Ge$_{2}$Pt (space group Cmce) by r2SCAN meta-GGA => density of electronic states g(E) within roughly 0.4 eV on either side of the Fermi level 0.296 states/eV per atom
Al$_{2}$AsSb (space group P3m1), +2% (0001) biaxial strain, out-of-plane dimension fixed by DFT (PBEsol) => E$_{strain}$ 9.034 meV atom⁻¹, half-trace of the in-plane stress tensor (compression negative) 2.710 GPa
PbSeTeZn (space group R3m) by DFT (PBE) => cell volume per atom 34 Å3/atom
La$_{2}$Mg$_{17}$ (space group P6$_{3}$/mmc) by DFT-LDA => density of electronic states g(E) within roughly 0.4 eV on either side of the Fermi level 0.403 states/eV per atom
SnO2 (space group P3221) by PBE0 => calculated minimum vertical band gap 4.142 eV; vs expt.: SnO2 (tetragonal, P42/mnm): band gap = 3.54 eV (300 K)
Ba2HgZnO4 (space group P4/mmm), +2% biaxial strain in the (001) plane, other dimensions held by DFT (PBE) => nearest-neighbor distance averaged over all atoms 2.216 Å, minimum first-shell distance around Hg 2.014 Å, distance from mercury to the furthest atom in its first coordination sphere 2.014 Å
CrCuS$_{2}$ (space group P$\bar{3}$m1) by DFT-LDA => calculated energy gap 0.0 eV; vs expt.: CrCuS2 (R3m): band gap = 0.83 eV (nanostructure, UV-vis-NIR absorption)
AsI$_{2}$NaSr$_{2}$ (space group P$\bar{6}$m2) by rSCAN => average electron effective mass 0.25 m₀
CrTe$_{4}$W (space group P$\bar{6}$m2) by DFT (PBE) (remark: doubtful: it includes the strain energy of another functional's geometry) => formation enthalpy -0.1 eV/atom
AlCoPtNi (space group Pmmm) by DFT (PBEsol) => formation enthalpy -0.5 eV/atom
BaCd$_{3}$O$_{4}$ (space group Pm$\bar{3}$m) by MACE-MPA-0 (machine-learned potential) => formation enthalpy -1.3 eV/atom
CuPt-type GaInP$_{2}$, +3% (0001) biaxial strain, out-of-plane dimension fixed by MACE-MPA-0 (machine-learned potential) => lowest optical phonon frequency at Γ (imaginary shown as negative) 70.12 cm⁻¹